DFT results

Formula, Space group, System, Functional, Remark, Result, measured
AgPt, P6_3/mmc, -, DFT (LDA), -, mean carrier speed at the Fermi energy 8.617 10⁵ m/s, -
MoZrHfN3, P3m1, -1.2% equibiaxial strain in (0001), DFT (LDA), -, density of electronic states g(E) within roughly 0.4 eV on either side of the Fermi level 0.408 states/eV per atom; E_strained − E_unstrained 5.827 meV/atom; average in-plane stress (tensile positive) -7.165 GPa, -
V2MgO4, I4_1/amd, "biaxially strained by +1% in the (001) plane, cell otherwise fixed", DFT-PBEsol, -, density of electronic states g(E) within roughly 0.4 eV on either side of the Fermi level 0.651 states/eV per atom; E_strained − E_unstrained 2.595 meV/atom; average in-plane stress (tensile positive) 3.873 GPa, -
ZrHfN2, C2/m, -, HSEsol, -, calculated bandgap 0.00 eV, -
B1 vanadium(IV) carbide, -, +1.6% equibiaxial strain in (001), DFT-PBEsol, -, cell volume per atom 9.0 Å^3/atom, unstrained VC (Fm-3m): volume 9.14 Å³/atom (diffraction)
InScYN3, Imm2, -, SevenNet-0 (machine-learned potential), -, K0 166 GPa, -
sodium bisulfide (NaSH), Pbcm, -, RPBE, doubtful, orientationally averaged effective hole mass (harmonic average) 0.994 m_0, -
Mo3NbC2N2, Pm, -0.8% equibiaxial strain in (010), PET-MAD-S 1.6 (machine-learned potential), -, cell volume per atom 10.5 Å^3/atom, -
ZnGeN2, P3m1, -, revPBE+D3(BJ), -, VRH shear modulus G 63.60 GPa; Young's modulus E in the Hill approximation 165.8 GPa; C11 236.9 GPa; C12 109.5 GPa; C13 67.96 GPa; C33 300.6 GPa, -
GaInS2, -, "sheet, in-plane uniaxial ε = +3%, ⊥ shortest lattice translation, other dimensions kept constant", DFT-PBE, doubtful, EA 4.38 eV, -
Cd3CTe, Pmmm, P = 1 GPa, DFT-PBE, -, cell volume per atom 23.3 Å^3/atom, -
wurtzite cadmium(II) telluride, -, "-1.5% uniaxial deformation along [0001], cell otherwise fixed", DFT-PBE, -, calculated bandgap 0.68 eV, "CdTe (P63mc): band gap 1.47 eV (film, UV-Vis absorption)"
SnNi6GeSi, P-6, using the Pt6SnGeSi cell parameters, DFT-PBE, -, mean distance to the closest neighbouring atom 2.466 angstrom; mean first-shell distance at the Ni site 2.809 angstrom, -
Ga3AlSc2N6, P2/m, -, DFT (LDA), -, effective mass of electrons 0.24 m_0, -
PbZnTe2, P-6m2, -, PBE+D3(BJ), -, formation enthalpy -0.11 eV/atom, -
Ga2In2SSe3, P3m1, -2% equibiaxial strain in (0001), MACE-MPA-0+D3(BJ) (machine-learned potential), -, cell volume per atom 25.9 Å^3/atom, -
PbSc2SrO6, P4/mmm, P = 2 GPa, DFT-r2SCAN, -, cell volume per atom 13.7 Å^3/atom, -
V2La2O7, Fd-3m, -, PET-OMat-S (machine-learned potential), -, K0 168 GPa, -
FeLiS2O8, C2/m, P = 6 GPa, SCAN, -, largest local magnetic moment (spin contribution) 4.181 μB, "FeLiS2O8 (P21/c) at ambient pressure: ordered moment 4.33 μB (for Fe, 1.85 K, neutron powder diffraction)"
wurtzite InN, P63mc, +0.5% biaxial strain in the (11-20) plane, PW91, -, lowest zone-center optical phonon frequency (negative if imaginary) 79.19 cm⁻¹, -
Ag2NiGeO4, Pmm2, -, PET-OMat-S (machine-learned potential), doubtful: it relaxed to a cell whose proportions differ from the given one's by over 8%, cell volume per atom 12.0 Å^3/atom, -
SnCu2Ag, P4/mmm, -, MS2, -, density of electronic states g(E) within roughly 0.2 eV on either side of the Fermi level 0.300 states/eV per atom; mean carrier speed at the Fermi energy 10.89 10⁵ m/s, -
Fe2CoNi, Imm2, -, DFT (LDA), -, density of electronic states g(E) within roughly 0.2 eV on either side of the Fermi level 1.229 states/eV per atom; mean carrier speed at the Fermi energy 2.266 10⁵ m/s; spin polarisation near the Fermi level -12.80 %; largest local magnetic moment (spin contribution) 2.158 μB, -
AlGa2N3, Cc, -1% uniaxial strain along [100], PET-OMat-S (machine-learned potential), -, E_strained − E_unstrained 1.041 meV/atom; longitudinal stress in uniaxial tension (+) or compression (−) -2.921 GPa, -
Sn2Ge5Si, I-42m, +2% equibiaxial strain in (001), B3PW91, -, calculated smallest valence-to-conduction band gap at the same k-point 0.437 eV, -
CuI2, P4/mmm, -, DFT (LDA), doubtful, density of electronic states g(E) within roughly 0.2 eV on either side of the Fermi level 0.586 states/eV per atom, -
manganese monoselenide (MnSe), Cmc2_1, -, WC, -, largest local magnetic moment (spin contribution) 4.339 μB, -
hcp cobalt metal, -, -3% equibiaxial strain in (0001), DFT-PBE, -, lowest zone-center optical phonon frequency (negative if imaginary) 148.0 cm⁻¹, -
K2AgGaH6, Fm-3m, -, RPBE, doubtful: it includes the strain energy of another functional's geometry, formation enthalpy -0.01 eV/atom, -
FeSr2SeO6, Fm-3m, -, DFT-PBEsol, -, density of electronic states g(E) within roughly 0.2 eV on either side of the Fermi level 0.100 states/eV per atom; spin polarisation near the Fermi level 34.23 %; largest local magnetic moment (spin contribution) 3.507 μB, -
Ni2Ge, Pnma, -0.5% biaxial strain in the (100) plane, DFT-PBE, -, largest Ni–ligand distance in the first coordination shell 2.850 angstrom; strain component in the direction normal to (100) 0.858 %, -
Al2WMoN4, P3m1, +0.75% [0001] uniaxial strain, DFT-PBEsol, -, density of electronic states g(E) within roughly 0.4 eV on either side of the Fermi level 0.578 states/eV per atom; E_strained − E_unstrained 0.816 meV/atom; longitudinal stress in uniaxial tension (+) or compression (−) 3.435 GPa, -